Computed values

formula  space group  system  method  remark  computed bandgap [eV]  measured
trigonal LiNaSeS  P3m1  -  GW (G₀W₀@PBEsol)  -  1.71  -
monoclinic Hg2As3I(001) surface  C2/c  t_film = 4.2 Å  HSE  -  1.97  -
GePbN2O  Cm  -  mBJ  -  1.68  -
tetragonal BiAgCs2I5Br  I4mm  -  HSE06@PBE  -  1.40  -
trigonal Sn2CuCoNb2  P3m1  -  GGA-PBE  -  0.00  -
α-GeSe  Pnma  2D sheet, 2 layers thick  HSE06@PBE  -  1.42  GeSe (Pnma): band gap = 1.26 eV (nanostructure, 4 layers, diffuse reflectance)
cubic Ni4SiGeO8  F-43m  -  GGA-PBEsol  doubtful  0.50  -
Li3AgH4F8  R-3m  -  GGA-PBEsol  -  3.10  -
monoclinic PtWTe4  P21/m  -  DFT-LDA  -  0.00  -
orthorhombic In4PSb3  Pmm2  -  GGA-PBEsol  -  0.00  -
tetragonal TiSrBaO4(100) surface  I4mm  t_film = 9.8 Å  HSE  -  3.17  -
α-Tl  -  -  revPBE+SOC  -  0.00  band gap = 0 eV (a metal, no gap)
tausonite (TiSrO3)  -  -  HSE  -  3.37  band gap = 3.25 eV (perovskite, indirect)
rutile TiO2  P42/mnm  (001) surface, 11.7 Å film  DFT-LDA  -  2.33  bulk TiO2 (rutile, P42/mnm): band gap = 3.0 eV (direct)
LaB6  Pm-3m  (111) surface, 9.5 Å film  PW91  -  0.00  -
orthorhombic ZnMg3Se4  Cmmm  -  HSEsol  -  1.19  -